Computed values

1. In3Ga3Al2N8 in C222, B substituting for Al, 1 in 4: DFT-HSE06 calculated widest gap near the Fermi level 2.136 eV, calculated gap between filled and empty levels 2.136 eV
2. stannite CdCu₂SiTe₄ in I4̄2m, Sc substitutional on Cu (ScCu), 1 out of 8: DFT-HSE06 (remark: doubtful: the moment doesn't fit the electron count, so bands are partly filled on this k-mesh) calculated widest gap near the Fermi level 0.742 eV, calculated gap between filled and empty levels 0.000 eV, net spin moment of the cell 1.002 μB, largest spin moment on one atom 0.493 μB
3. Nb₄Ba₅O₁₅ in P3̄m1, Na substitutional on Ba (NaBa) (site 3 of 3), 1 out of 5: DFT-PBEsol calculated widest gap near the Fermi level 2.647 eV, calculated gap between filled and empty levels 0.000 eV; vs expt.: undoped Nb4Ba5O15 (P-3m1): band gap = 3.8 eV
4. Sr3SeF3 in R-3, Cl substituting for F, 1 in 12: GW (G0W0 from PBEsol) calculated widest gap near the Fermi level 2.221 eV, calculated gap between filled and empty levels 1.871 eV
5. skippenite (Bi₂Se₂Te) in R3̄m, Ag substitutional on Bi (AgBi), 1 out of 14: HSE06+D3(BJ) (remark: doubtful: the k-mesh, or the interpolation on it, may be too coarse) calculated widest gap near the Fermi level 1.173 eV; vs expt.: undoped Bi2Se2Te (alloy, R-3m): band gap = 0.25 eV (ARPES at 10-80 K)
6. In₂Tl₃I₅ in C2/m, Cd substitutional on In (CdIn), 1 out of 6: DFT-PBEsol calculated widest gap near the Fermi level 0.755 eV, calculated gap between filled and empty levels 0.056 eV
7. Ag₂NaCl₃ in I4/mmm, I substitutional on Cl (ICl) (next to 5 Ag and 1 Na), 1 out of 15: DD-RSH-CAM calculated widest gap near the Fermi level 4.106 eV, calculated gap between filled and empty levels 4.106 eV
8. 3R-AlCuO₂: HISS calculated widest gap near the Fermi level 4.425 eV, calculated gap between filled and empty levels 4.425 eV
9. Ge₃Si in Pmc2₁, As substitutional on Ge (AsGe) (site 3 of 3), 1 out of 24: DFT-HSE06 calculated widest gap near the Fermi level 0.526 eV, calculated gap between filled and empty levels 0.000 eV
10. clinopyroxene MgGeO₃ in C2/c, Si substitutional on Ge (SiGe), 1 out of 8: DFT-HSE06 calculated widest gap near the Fermi level 4.812 eV, calculated gap between filled and empty levels 4.812 eV; vs expt.: undoped MgGeO3 (Pbca): optical gap = 5.68 eV (polycrystal, 295 K, diffuse reflectance)
11. In₂ScYN₄ in P4mm, Hg substitutional on In (HgIn) (site 1 of 2), 1 out of 8: DD-RSH-CAM (remark: doubtful: a hybrid seldom loses a moment, so this one has probably kept a false state from its start) calculated widest gap near the Fermi level 0.900 eV, calculated gap between filled and empty levels 0.000 eV, net spin moment of the cell 0.000 μB, largest spin moment on one atom 0.000 μB
12. MoZnO₄, 2D form: DFT-HSE06 calculated widest gap near the Fermi level 4.504 eV, calculated gap between filled and empty levels 4.504 eV